Simulation summary

- Ti2ZnSn (Pmmm): r2SCAN+rVV10 V/N 16.9 Å³/atom
- AgIn2 (R3m), -1.5% strain applied along the [11-20] axis: PBE V/N 23.9 Å³/atom; vs lab value: unstrained AgIn2 (I4/mcm): volume 22.17 Å³/atom (diffraction)
- C54 titanium disilicide (Fddd): PBE V/N 14.2 Å³/atom; vs lab value: volume 14.14 Å³/atom (diffraction)
- CuO (P42/mmc), +3% biaxial strain in the (100) plane: PBEsol V/N 11.1 Å³/atom; vs lab value: unstrained CuO (C2/c): volume 10.13 Å³/atom (diffraction)
- hcp hafnium: PET-OMat-S (machine-learned potential) V/N 22.4 Å³/atom; vs lab value: volume 22.35 Å³/atom (diffraction)
- InGa3Al2As6 (Cm): PBEsol V/N 24.2 Å³/atom
- AuNi3Sn4 (C2/m): MACE-MPA-0 (machine-learned potential) V/N 19.1 Å³/atom
- Nb3NiSe6 (P6322): PBEsol (remark: not the ground state) V/N 18.8 Å³/atom
- strontium magnesium niobate (P-3m1): revPBE V/N 13.4 Å³/atom
- rock salt lanthanum phosphide (Fm-3m): PBE V/N 27.7 Å³/atom; vs lab value: volume 27.34 Å³/atom (diffraction)
- Sr3V2O8 (R-3m), -1.2% uniaxial strain along [0001]: vdW-DF V/N 15.0 Å³/atom; vs lab value: unstrained Sr3V2O8 (R-3m): volume 14.10 Å³/atom (diffraction)
- 4H-germanium, initial space group P63/mmc: LDA V/N 21.8 Å³/atom; vs lab value: Ge (Fd-3m): volume 22.63 Å³/atom (diffraction)